{"formula": "Al3GaO6", "sg": "R3", "case": "at 4 GPa", "xc": "PBEsol", "volume [Å³/atom]": 8.7}
{"formula": "orthorhombic HfZr3O8 (hafnium zirconium oxide)", "sg": "Pmm2", "case": "uniaxial strain ∥ [001]: +2.4%, transverse dimensions constant", "xc": "PBEsol", "energy relative to the unstrained cell [meV/atom]": 5.285, "uniaxial stress, positive in tension [GPa]": 6.722}
{"formula": "NaCl-type GaN", "case": "(001) in-plane biaxial strain of -3%", "lab value": "unstrained GaN (F-43m): highest zone-centre phonon = 552 cm⁻¹", "xc": "SevenNet-0+D3(BJ) (machine-learned potential)", "remark": "without LO-TO splitting", "top optical phonon [cm-1]": 357}
{"formula": "monoclinic MnCr2Se4 (manganese chromium selenide)", "sg": "C2/m", "xc": "PBEsol", "net moment [μB/atom]": 0.16}
{"formula": "BaMg2Bi2", "sg": "P-3m1", "xc": "MACE-MPA-0 (machine-learned potential)", "bulk modulus [GPa]": 34}
{"formula": "orthorhombic Ta2Nb3CN4", "sg": "Amm2", "xc": "PBEsol", "energy of formation [eV/atom]": -1.13}
{"formula": "SnGeSiS6", "sg": "Cc", "xc": "r2SCAN", "lattice constant a [Å]": 12.88, "lattice constant b [Å]": 12.90, "lattice constant c [Å]": 5.927, "density [g/cm³]": 3.093, "mean distance to the nearest neighbour [Å]": 2.195, "β of the conventional cell [°]": 116.1}
{"formula": "rhombohedral Sn2PbSi (tin lead silicide)", "sg": "R3m", "case": "+2% axial strain in the [0001] direction", "xc": "r2SCAN", "mean transverse strain [%]": -0.367}
{"formula": "Bi2FeAlO6", "sg": "R3", "xc": "LDA", "remark": "not the ground state; doubtful: it includes the strain energy of another functional's geometry", "energy of formation [eV/atom]": -1.90}
{"formula": "MnCl2", "sg": "C2/m", "case": "-3% biaxial strain in the (001) plane", "xc": "rev-vdW-DF2", "net moment [μB/atom]": 0.00}
{"formula": "monoclinic RuNiSi2 (ruthenium nickel silicide)", "sg": "P21", "case": "ε_biax = +1.6% in the (100) plane, all other strains zero", "xc": "PET-OMat-S (machine-learned potential)", "remark": "without LO-TO splitting", "top optical phonon [cm-1]": 413}
{"formula": "rhombohedral AuAlAsI", "sg": "R3m", "xc": "PBE", "energy of formation [eV/atom]": -0.27}
{"formula": "tetragonal Fe-Co-Ni compound Fe3CoNi2", "sg": "P4/mmm", "xc": "PBEsol", "net moment [μB/atom]": 1.76}
{"formula": "L10 CoPt", "sg": "P4/mmm", "lab value": "ordered moment = 1.7 μB (for Co, on a powder)", "xc": "vdW-DF-C09", "density of states within about 0.2 eV of the Fermi level [states/eV per atom]": 1.134, "mean Fermi velocity [10⁵ m/s]": 3.889, "spin polarisation near the Fermi level [%]": -62.38, "largest spin moment on one atom [μB]": 1.792}
{"formula": "trigonal Si3C2Ge", "sg": "P3m1", "xc": "SCAN", "volume [Å³/atom]": 13.0}
{"formula": "tetragonal La2S2Te", "sg": "I4/mmm", "xc": "PBE+D3", "volume [Å³/atom]": 29.8}